Calculated properties

When the (010) surface of SnGeN2 in Ima2 (11.7 Å film) is calculated with DFT-PBE, the ionization energy is 4.4 eV.
We ran MACE-MPA-0 (machine-learned potential) on IrRu(11-20) in P-6m2, no. 187 (5.4 Å thick layer) and found that its surface formation energy is 3.2 J m⁻².
We ran DFT-PBEsol on tetragonal Fe2BaAs2(100) in I4/mmm, no. 139 (11.7 Å thick layer) (remark: doubtful) and found that its calculated bandgap is 0.0 eV. In the lab, bulk Fe2BaAs2 (phase not stated) shows a band gap of 0 eV (a metal, no gap).
When MoTiS2Te2 in P3m1, no. 156 is calculated with DFT (LDA), the DOS within ~0.4 eV of EF is 0.456 states/eV per atom.
When SbGaSe2Te in R3m, no. 160 is calculated with PBE+D3(BJ), the density of states at the Fermi level is 0.145 states/eV per atom.
We ran PBE0@PBE on GeSi3(11-20) in R3m, no. 160 (3.9 Å film with H-terminated surfaces) and found that its ionization energy is 5.8 eV.
When O3-RhNaO2(11-20) in R-3m, no. 166 (9.4 Å thick layer) is calculated with DFT-PBE (remark: doubtful: it includes the strain energy of another functional's geometry), the surface formation energy is 1.7 J m⁻².
When a 2D slab of BiSbSeTe2 in P2/m, no. 10 (2-layer stack) is calculated with PBE+D3, the ionization energy is 4.9 eV.
We ran DFT (LDA) on germanium on a lattice site (site 2 of 2) in R8 Si (1 of 32 replaced) (remark: doubtful: it includes the strain energy of another functional's geometry) and found that its substitutional energy is 0.2 eV.
We ran DFT-PBEsol on the (100) surface of CoAuPb4 in I422 (6.9 Å film) and found that its vacuum work function is 3.6 eV.
When Gd2O2Se in I4/mmm, no. 139 is calculated with DFT-PBEsol, the formation enthalpy is -3.1 eV per atom.
When Mg2AsCl(11-20) in R3m, no. 160 (4.4 Å thick layer) is calculated with LAK (remark: doubtful: it includes the strain energy of another functional's geometry), the surface formation energy is 0.3 J m⁻².
When the (10-11) surface of B6P in R-3m (9.5 Å film) is calculated with SCAN, the vacuum work function is 5.9 eV.
We ran HSE06@PBE on WZ InP(10-10) (7.3 Å thick layer) and found that its calculated bandgap is 1.7 eV. When InP (P63mc) is measured, the band gap is 1.42 eV (nanostructure, 300 K, photoluminescence).
We ran PBE+D3(BJ) on a phosphorus-for-sulfur substitution (site 5 of 5) in MoW3S5Se3 in Cm, no. 8 (20% P doping) and found that its a-axis lattice constant is 25.03 Å, its b lattice parameter is 3.210 Å, its c-axis lattice parameter is 5.547 Å, its average distance from the impurity site to the 3 nearest atoms is 2.430 Å and its ΔV/V (per-atom volumes) is -1.139 %.
When Mn5O8 in C2/m, no. 12 is calculated with optB88-vdW, the largest on-site spin moment is 4.125 Bohr magnetons. Experimentally, it has an ordered moment of 2.4 μB (for Mn, 9 K, neutron powder diffraction).